First-principles data

formula & symmetry & case & method & remark & result & experiment \\
\hline
ordered CdSe0.5Te0.5 & #21 & P-4m2-ordered & PBE+D3 & - & calculated band gap 0.58 eV & - \\
ordered Sn0.25Ge0.25Si0.5O2 & #71 & pressure: 12 GPa & PBEsol+D3 & - & hole mass (harmonic mean over directions) 1.268 m_e & - \\
CdZnSSe & Cm & on the lattice of CdMnSSe & PBEsol & - & mean distance to the nearest neighbour 2.418 Å; mean distance from the Zn site to its 4 nearest neighbours 2.449 Å & - \\
ZrVS4 & P-3m1 & - & LDA (VWN) & - & density of states within about 0.4 eV of the Fermi level 0.471 states/eV per atom; spin polarisation near the Fermi level 51.25 %; largest spin moment on one atom 0.977 μB & - \\
Zr2NO & #166 & - & SevenNet-0 (machine-learned potential) & - & formation energy -1.98 eV/atom & - \\
Ga2Al3As4Sb & R3m & +3.6% biaxial strain in the (10-10) plane & PBE & - & lattice constant c 52.45 Å; density 4.065 g/cm³; mean distance to the nearest neighbour 2.534 Å; shortest distance from Ga to its first shell of neighbours 2.521 Å; longest distance from Ga to its first shell of neighbours 2.573 Å; strain normal to the (10-10) plane -2.005 % & - \\
HfZn & Pm-3m & - & PBEsol & without LO-TO splitting & highest zone-center phonon frequency 169 cm-1 & - \\
FeSbAs & #31 & -0.5% isotropic strain within the (001) plane & PET-OMAD-S (machine-learned potential) & without LO-TO splitting & highest zone-center phonon frequency 314 cm-1 & - \\
CaMg2AsBi & #156 & - & PBEsol & doubtful & static dielectric constant 19.1 & - \\
Co2CuAl & P4/mmm & - & PET-OMat-S (machine-learned potential) & - & volume 11.4 Å³/atom & - \\
BeSc2P2S & P-6m2 & at 3 GPa & PBE0 & - & calculated band gap 1.68 eV & - \\
HfNbSiGeO8 & #8 & - & MACE-MPA-0 (machine-learned potential) & - & lowest optical phonon at the zone centre (negative if imaginary) -203.7 cm⁻¹ & - \\
Ga5N4As & I-4m2 & - & GFN1-xTB (tight binding) & - & lowest optical phonon at the zone centre (negative if imaginary) 48.95 cm⁻¹ & - \\
tungsten ruthenium oxide WRuO4 & #47 & - & CHGNet 0.3.0 (machine-learned potential) & doubtful: it relaxed to a cell whose proportions differ from the given one's by over 8% & volume 11.6 Å³/atom & - \\
ordered W0.75Mo0.25S2 & #25 & - & PBE+D3(BJ) & - & calculated smallest direct gap 1.429 eV & W0.75Mo0.25S2 (alloy, P63/mmc): optical gap = 1.9 eV (1 layer, reflectance contrast at room temperature) \\
scandium nitride & #225 & pressure: 16 GPa & PBEsol & - & volume 10.4 Å³/atom & ScN (Fm-3m) at ambient pressure: volume = 10.94 Å³/atom (diffraction) \\
titanium bismuth aluminum oxide TiBiAl2O6 & #123 & - & MACE-MPA-0 (machine-learned potential) & without LO-TO splitting & highest zone-center phonon frequency 854 cm-1 & - \\
intermetallic LiAg2 & #10 & [010] axis strained uniaxially by +0.5% & LDA & - & volume 15.0 Å³/atom & - \\
cesium peroxide & #71 & +2% isotropic strain within the (100) plane & PBEsol & - & volume 26.0 Å³/atom & unstrained CsO (Immm): volume = 26.11 Å³/atom (diffraction) \\
SbNbSe4 & #65 & - & PET-MAD-S 1.6 (machine-learned potential) & without LO-TO splitting & highest zone-center phonon frequency 218 cm-1 & - \\
spinel zirconium(IV) nitride & - & - & MACE-MPA-0 (machine-learned potential) & - & volume 13.8 Å³/atom & Zr3N4 (I-43d): volume = 10.94 Å³/atom (diffraction) \\
cobalt nickel silicide CoNi4Si10 & #166 & under uniaxial strain of +1.5% in the [0001] direction, other dimensions fixed & SevenNet-0 (machine-learned potential) & - & energy relative to the unstrained cell 1.708 meV/atom; uniaxial stress, positive in tension 2.735 GPa & - \\
HfGeO4 & P-421m & - & PBEsol & - & static dielectric constant 24.2 & - \\
WMo & Imma & started as C2/m & PBEsol & - & density of states within about 0.2 eV of the Fermi level 0.531 states/eV per atom; energy relative to the Imma structure 0.15 meV/atom & - \\
β-quartz germania & - & pressure: 12 GPa & PET-OMat-S+D3(BJ) (machine-learned potential) & - & volume 14.3 Å³/atom & GeO2 (P42/mnm) at ambient pressure: volume = 9.21 Å³/atom (diffraction) \\
yttrium scandium indium nitride YScIn2N4 & #69 & [010] axis strained uniaxially by +1.5% & PBE & - & hole mass (harmonic mean over directions) 0.489 m_e; energy relative to the unstrained cell 1.604 meV/atom; uniaxial stress, positive in tension 2.614 GPa & - \\
ordered HgS0.5Te0.5 & #156 & - & Stillinger-Weber (force field) & - & lowest optical phonon at the zone centre (negative if imaginary) 45.12 cm⁻¹ & - \\
Bi3SbSeTe5 & #6 & - & PBE+D3(BJ) & doubtful: the gap is so narrow that the bands may be inverted & hole mass (harmonic mean over directions) 0.087 m_e & - \\
sphalerite (zinc sulphide) & - & shear strain of +1.2% between the [001] and [110] directions & PBEsol & - & energy relative to the unstrained cell 0.415 meV/atom; shear stress 0.582 GPa & - \\
rubidium scandium iodide Rb3ScI6 & #225 & - & SevenNet-0 (machine-learned potential) & - & formation energy -1.51 eV/atom & - \\
Ta2O5 & Pmm2 & +1% uniaxial strain along [001] & PBEsol & - & volume 12.4 Å³/atom & unstrained Ta2O5 (Pmmm): volume = 12.73 Å³/atom (diffraction) \\
In4Te2SeS & P3m1 & -3% biaxial strain in the (0001) plane & PBE+D3(BJ) & - & lattice constant a 4.019 Å; lattice constant c 17.32 Å; density 5.659 g/cm³; mean distance to the nearest neighbour 2.704 Å; shortest distance from S to its first shell of neighbours 2.575 Å; longest distance from S to its first shell of neighbours 2.575 Å & - \\